CaF2-type Al<sub>2</sub>Pt by GGA-PBE -> formation energy -0.85 eV per atom [expt.: formation enthalpy -252 kJ/mol (quoted from the de Boer and Pretorius compilations)]
pyrochlore La2Ti2O7 (Fd-3m), -1% biaxial strain in the (001) plane by GGA-PBEsol -> density 5.857 g/cm³, mean distance to the nearest neighbour 2.045 Å, shortest distance from Ti to its first shell of neighbours 1.966 Å, longest distance from Ti to its first shell of neighbours 1.980 Å, strain normal to the (001) plane 0.890 % [expt.: unstrained La2Ti2O7 (monoclinic layered perovskite, P21): density 5.78 g/cm³ (theoretical density from unit cell)]